Calculated properties

r2SCAN predicts that tetragonal AgCd2AlSe4 [No. 121] has a V/N of 27 Å^3/atom.

LAK predicts that tetragonal TaWMo3 [No. 107] has an E_form of -0.1 eV atom⁻¹.

LDA gives rhombohedral ScLiSSe [No. 160] a V/N of 20 Å^3/atom.

GFN1-xTB (tight binding) predicts that GeSiC2 [P-6m2] (+1% uniaxial strain along [1-100]) (remark: doubtful: it relaxed to a cell whose proportions differ from the given one's by over 8%) has a V/N of 18 Å^3/atom.

spline MEAM (force field) predicts that cubic silicon (Si) [No. 206] has a V/N of 17 Å^3/atom. In the lab, it shows a volume of 18.26 Å³/atom (diffraction).

HISS+SOC gives tetragonal NaAg4Cl5 [No. 139] a calculated minimum direct band gap of 4.642 eV, a mh* (harmonic average over directions) of 0.776 m₀, a Hill shear modulus of 11.02 GPa, a Young's modulus (Voigt–Reuss–Hill average) of 30.35 GPa, an elastic stiffness c11 of 54.82 GPa and an elastic stiffness c12 of 36.31 GPa.

MACE-MPA-0 (machine-learned potential) gives hexagonal Na2AgAuTe2 [No. 187] a Hill shear modulus of 9.11 GPa, a Young's modulus (Voigt–Reuss–Hill average) of 24.80 GPa, an elastic stiffness c11 of 80.80 GPa, an elastic stiffness c12 of 54.86 GPa, an elastic stiffness c13 of 13.05 GPa and an elastic stiffness c33 of 22.43 GPa.

r2SCAN gives monoclinic InGa2Se2 [No. 8] (with the lattice vectors of InGa2Te2) (remark: without LO-TO splitting) a highest-frequency Γ mode without LO–TO splitting of 163 cm⁻¹.

LDA predicts that tetragonal beryllium oxide (BeO) [No. 136] (+2% strain along the [110] axis, no transverse cell relaxation) has a ΔE vs. the undeformed cell of 3.046 meV per atom and a uniaxial stress σ (positive in tension) of 7.641 GPa.

PBEsol gives hexagonal ordered CdS0.5Se0.5 [No. 186] a minimum optical phonon frequency ω_min at the Γ point (imaginary modes negative) of 27.86 cm⁻¹, an orientation-averaged phonon thermal conductivity at 300 K of 7.169 W/(m K), a phonon thermal conductivity κph in the plane normal to c at 300 K of 7.252 W/(m K), a c-axis κ_lat at 300 K of 7.004 W/(m K) and an orientation-averaged phonon thermal conductivity at 300 K for isotopically pure material of 7.383 W/(m K).

LDA predicts that monoclinic GeSbTe3 [No. 11] (remark: doubtful) has an electronic density of states near the Fermi level (within about 0.2 eV) of 0.545 states/eV per atom.

HSE06 gives hexagonal MgPd5 [No. 189] a calculated band-gap energy of 0.0 eV.

rev-vdW-DF2 predicts that triclinic ZrSn3Te5Se3 [No. 1] (remark: doubtful: it includes the strain energy of another functional's geometry) has a ΔE_mix vs. P2/m ZrSn3Se8 and P2/m ZrSn3Te8 of -7.629 meV per atom.

HSE06 gives V5Mo2 [R-3m] a calculated band-gap energy of 0.0 eV.

PBEsol predicts that RuCuAl2 [Cmme] (remark: without LO-TO splitting) has a highest-frequency Γ mode without LO–TO splitting of 493 cm⁻¹.

MS-B86bl predicts that orthorhombic Sc3IrGa2AlGe2 [No. 38] has an electronic density of states near the Fermi level (within about 0.2 eV) of 0.291 states/eV per atom.